Simulation summary

formula & symmetry & system & measured & functional & mean atomic volume [Å³ per atom] \\
\hline
Si16BC14N & P1 & - & - & r2SCAN meta-GGA & 10.4 \\
ZnB4N4 & P-3m1 & - & - & r2SCAN meta-GGA & 10.2 \\
V2CrFe & Fm-3m & - & - & DFT (PBEsol) & 11.6 \\
TcVN4H4 & Pmma & - & - & r²SCAN+rVV10 & 7.6 \\
NaReO4 (sodium perrhenate) & P-1 & - & - & r²SCANh & 17.6 \\
MgHg & Pm-3m & - & volume 20.35 Å³/atom (diffraction) & r2SCAN meta-GGA & 20.4 \\
FeTcV2 & Fm-3m & - & - & r2SCAN meta-GGA & 13.1 \\
MgSb2As2Te6I2 & C222_1 & without spin polarization & - & r2SCAN meta-GGA & 34.7 \\
Ti7O9N2 & C2/m & - & - & r2SCAN meta-GGA & 10.8 \\
TiPd2O6 & P4_2/mnm & - & - & r²SCAN+U & 10.6 \\
Ba3Ti3O6(BO3)2 & P31m & - & Ba3Ti3O6(BO3)2 (P-62m): volume 13.03 Å³/atom (diffraction) & r²SCANh & 12.8 \\
Be9Sb2SiTe8 & Pmm2 & - & - & r²SCAN+rVV10 & 22.9 \\
V3TiGe2Si6 & C222 & - & - & r2SCAN meta-GGA & 13.4 \\
ScNbO4 (scandium niobate) & I4_1md & - & - & HSE06 hybrid DFT & 11.8 \\
GaAuI4 & I-4 & - & - & r2SCAN meta-GGA & 39.9 \\
Zr4Hf13C8 & P3m1 & - & - & r2SCAN meta-GGA & 16.6 \\